| Crystal | Symmetry | System | Functional | Remark | Mean atomic volume [A^3/atom] | measured |
|---|---|---|---|---|---|---|
| Pd2PtCo5 | Cmmm | - | r2SCAN meta-GGA | - | 13 | - |
| W4Mo3 | R-3m | -1.2% biaxial strain in the (0001) plane | PET-MAD-S 1.6 (machine-learned potential) | - | 16 | - |
| triclinic C4H12I4N2 | P-1, triclinic | under an applied pressure of 1.5 GPa | DFT (PBEsol) | - | 13 | C4H12I4N2 (P-1) at ambient pressure: volume = 14.31 Å³/atom (85 K, diffraction) |
| 4H-SnS2 | P63mc | +2% uniaxial strain along [11-20] | MACE-MPA-0+D3(BJ) (machine-learned potential) | - | 22 | - |
| hexagonal P2O5 | P6_3/mmc, hexagonal | - | PET-MAD-S 1.6+D3(BJ) (machine-learned potential) | - | 15 | P2O5 (Pnma): volume = 11.50 Å³/atom (233 K, diffraction) |
| MnFeCo2Ni4 | Pmm2 | -4.5% biaxial strain in the (001) plane | r2SCAN meta-GGA | - | 11 | - |
| cubic SrWF6 | Fm-3m, cubic | initial space group I4/m | DFT (PBEsol) | - | 21 | - |
| chalcopyrite CdSnAs2 | I-42d, tetragonal | +3% equibiaxial strain in (001) | PET-OMat-S (machine-learned potential) | - | 30 | - |
| B1 YN | - | ε_[001] = +0.75%, uniaxial | TM | - | 15 | unstrained YN (Fm-3m): volume = 14.65 Å³/atom (diffraction) |
| trigonal Sc3Sb2Te | P-3m1, trigonal | - | HSE06 hybrid DFT | - | 25 | - |
| tetragonal TaAsS | P4/nmm, tetragonal | - | DFT (PBEsol) | - | 17 | - |
| orthorhombic ordered Hg0.75Zn0.25S | Amm2, orthorhombic | Ima2-ordered | r2SCAN meta-GGA | - | 24 | - |
| orthorhombic Y4AuAsSe2 | Imma, orthorhombic | - | PET-OMAD-S (machine-learned potential) | - | 24 | - |
| CaLa2O4 | Cmcm | - | r2SCAN meta-GGA | - | 17 | - |
| cubic CsBaH3 | Pm-3m, cubic | - | SevenNet-0 (machine-learned potential) | - | 27 | - |
| tetragonal PdIn5 | P4/mmm, tetragonal | ε_[110] = -0.75%, uniaxial | PET-OMat-S (machine-learned potential) | - | 27 | - |
| trigonal HfTaSe3Te | P3m1, trigonal | - | rVV10 | - | 26 | - |
| orthorhombic ordered Zr0.5Ti0.5Si0.75Ge0.25Te | Fmm2, orthorhombic | - | PET-MAD-S 1.6 (machine-learned potential) | doubtful: it relaxed to a cell whose proportions differ from the given one's by over 8% | 22 | - |
| trigonal MgCd2Zn3S6 | P3m1, trigonal | P3m1-ordered, unlike-pair fraction 7% | PET-MAD-S 1.6+D3(BJ) (machine-learned potential) | - | 22 | - |
| monoclinic C4HN5 | P2_1/c, monoclinic | ε_[100] = +1%, uniaxial | rVV10 | - | 12 | unstrained C4HN5 (P21/c): volume = 12.52 Å³/atom (110 K, diffraction) |
| PbGe4O9 | C2 | +2.4% uniaxial strain along [100] | PET-MAD-S 1.6 (machine-learned potential) | - | 13 | unstrained PbGe4O9 (C2): volume = 12.59 Å³/atom (diffraction) |
| NaCl-type CeN | - | +0.5% equibiaxial strain in (111) | MACE-MPA-0 (machine-learned potential) | - | 16 | unstrained CeN (Fm-3m): volume = 15.73 Å³/atom (diffraction) |
| tetragonal Ti3Pd5 | P4/mmm, tetragonal | under an applied pressure of 10 GPa | vdW-DF3-opt1 | - | 14 | - |
| cubic AuCu | Pm-3m, cubic | -1.2% equibiaxial strain in (001) | AM05 | - | 14 | unstrained AuCu (P4/mmm): volume = 14.39 Å³/atom (diffraction) |
| orthorhombic Zr4Ti2MoBi | Amm2, orthorhombic | - | r2SCAN meta-GGA | - | 21 | - |
| MgLaIrGe2 | F222 | F222 order | MACE-MPA-0 (machine-learned potential) | - | 20 | - |
| orthorhombic Al4CO4 | Cmc2_1, orthorhombic | - | DFT (PBEsol) | - | 13 | volume = 12.46 Å³/atom (diffraction) |
| cubic Cr6InSi | Pm-3, cubic | - | PET-OMat-S (machine-learned potential) | - | 13 | - |
| tetragonal RhPdNi2Ge2 | P4mm, tetragonal | ε_[100] = +0.75%, uniaxial | DFT (PBEsol) | - | 13 | - |
| cubic Y2BiSe | Fd-3m, cubic | - | DFT (PBEsol) | - | 26 | - |
| triclinic ZnIn3AsSe4 | P1, triclinic | - | PET-MAD-S 1.6+D3(BJ) (machine-learned potential) | - | 27 | - |
| tetragonal Ca3Ag2Ga | P4/mmm, tetragonal | - | HSE06 hybrid DFT | - | 26 | - |